Computed values

DFT (PBE) run on Rb4VS4 [P-43m] finished: magnetic moment per atom = 0.11 μB/atom
PBE+D3(BJ) run on monoclinic NbWS4 [#8], +2.4% biaxial strain in the (100) plane finished: density of states N(E) averaged over approximately EF ± 0.2 eV = 0.430 states/eV per atom, energy relative to the unstrained structure = 16.00 meV/atom, mean in-plane normal stress in the tension-positive convention = 5.922 GPa
PBEsol0 run on rutile hafnium(IV) oxide finished: calculated min. direct gap = 6.278 eV [measured: HfO2 (phase not stated): smallest direct gap 5.9 eV]
GW (G0W0 from PBE) run on rhombohedral GaBN2 [#160] finished: calculated min. direct gap = 4.780 eV
DFT (PBE) run on trigonal Hf2Zr3VN6 [#156] finished: calculated band gap = 0.00 eV
rev-vdW-DF2 run on hexagonal molybdenum(IV) telluride, at 1.5 GPa finished: electron effective mass m* = 0.46 m_0
DFT (PBE) run on orthorhombic Au3Cd3AlAs [#25] finished: calculated band gap = 0.00 eV
GW (G0W0 from PBE) run on 2H delafossite copper(I) gallium oxide, +3% biaxial strain in the (0001) plane finished: calculated band gap = 1.73 eV [measured: unstrained CuGaO2 (phase not stated): optical gap 3.6 eV (direct absorption edge, at F and L points)]
DFT-LDA run on Co3Ni2Cu3Al8 [Pmm2], at 5 GPa (remark: doubtful: the smearing may have much effect on the result) finished: magnetic moment per atom = 0.00 μB/atom
DFT (PBE) run on Au2SiS3 [Cc] finished: electron effective mass m* = 0.51 m_0
r2SCAN meta-GGA run on tetragonal MnNi3 [#123] (remark: not the ground state) finished: magnetic moment per atom = 1.42 μB/atom [measured: Ni0.75Mn0.25 (Pm-3m): saturation moment per atom 1.02 μB (atomically ordered)]
WC run on tetragonal YBi2Pb [#123] finished: mean atomic volume = 28.7 Å^3/atom
GW (G0W0 from PBE) run on hexagonal InGaO3 finished: calculated min. direct gap = 3.152 eV [measured: InGaO3 (β-Ga2O3 type, C2/m): band gap 3.3 eV (approximate)]
DFT (PBEsol) run on monoclinic CoNiF4 [#14], -2.25% uniaxial strain along [010] finished: a = 5.631 angstrom, lattice parameter b = 4.537 angstrom, unit-cell parameter c = 5.640 angstrom, calculated density = 4.858 g/cm³, average nearest-neighbor distance ⟨dNN⟩ = 1.982 angstrom, shortest Ni–neighbor distance in the first coordination shell = 1.988 angstrom
DFT (PBE) run on calcite-type manganous carbonate, -1.5% biaxial strain in the (10-10) plane finished: maximum local spin moment = 4.384 μB, energy relative to the unstrained structure = 2.591 meV/atom, mean in-plane normal stress in the tension-positive convention = -2.401 GPa [measured: unstrained MnCO3 (calcite, R-3c): ordered moment 5 μB (for Mn)]
GFN1-xTB (tight binding) run on tetragonal In2AlP3 [#119] finished: mean atomic volume = 24.6 Å^3/atom
DFT (PBE) run on tetragonal AlNbRu2 [#123] (remark: without LO-TO splitting) finished: highest optical phonon frequency at Γ = 360 cm^-1
DFT (PBEsol) run on tetragonal SrCaZr2O6 [#123] finished: heat of formation = -3.29 eV atom⁻¹
DFT (PBEsol) run on gamma-nickel, -1.5% uniaxial strain along [110] finished: mean atomic volume = 10.3 Å^3/atom [measured: unstrained Ni (Fm-3m): volume 10.94 Å³/atom (diffraction)]
PET-OMat-S (machine-learned potential) run on Ti3Mo3Si5 [Cm], at 6 GPa (remark: doubtful: the cells may differ in a second way, such as a distortion that only some of them made, so their differences needn't come from the stated change) finished: mean atomic volume = 15.2 Å^3/atom
PET-OMAD-S (machine-learned potential) run on tetragonal Y2PdInPb4 [#123] finished: heat of formation = -0.42 eV atom⁻¹
PET-MAD-S 1.6+D3(BJ) (machine-learned potential) run on trigonal Ga4TeSe3 [#164], +6.75% shear strain between [11-20] and [0001] finished: energy relative to the unstrained structure = 2.853 meV/atom, shearing stress = 0.472 GPa
DFT (PBEsol) run on tetragonal GeSiO4 [#113], +2.4% biaxial strain in the (100) plane, other dimensions held finished: average nearest-neighbor distance ⟨dNN⟩ = 1.828 angstrom, shortest Si–neighbor distance in the first coordination shell = 1.810 angstrom, longest Si–neighbour distance in the first coordination sphere = 1.876 angstrom
DFT (PBEsol) run on tetragonal Ba2HfZrO6 [#123], -1% uniaxial strain along [110] finished: mean atomic volume = 14.4 Å^3/atom
SevenNet-0 (machine-learned potential) run on tetragonal Ca2ZrTiO6 [#99] (remark: doubtful: it relaxed to a cell whose proportions differ from the given one's by over 8%) finished: minimum optical phonon frequency ω_min at the Γ point (imaginary modes negative) = 89.85 cm^-1
DFT (PBEsol) run on LaYGeI2, sheet finished: heat of formation = -1.38 eV atom⁻¹
DFT (PBEsol) run on orthorhombic Al4P3As [#25] finished: calculated density = 2.712 g/cm³, average nearest-neighbor distance ⟨dNN⟩ = 2.382 angstrom
WC+U run on monoclinic MnSbS2Br [#12], spins ferromagnetic finished: maximum local spin moment = 4.399 μB
vdW-DF-C09 run on orthorhombic Mn3Ni3Sn2 [#38], +2.4% biaxial strain in the (001) plane finished: density of states N(E) averaged over approximately EF ± 0.2 eV = 0.906 states/eV per atom, degree of spin polarisation around EF = -13.26 %, maximum local spin moment = 2.263 μB
DFT (PBE) run on B1 lead monotelluride, +1.5% uniaxial strain along [111] finished: energy relative to the unstrained structure = 0.926 meV/atom, uniaxial tensile stress (negative in compression) = 0.576 GPa
PET-OMAD-S (machine-learned potential) run on monoclinic HfTaN2 [#12] finished: mean atomic volume = 11.2 Å^3/atom
WC run on ThHg2 [P63/mmc] finished: density of states N(E) averaged over approximately EF ± 0.2 eV = 0.412 states/eV per atom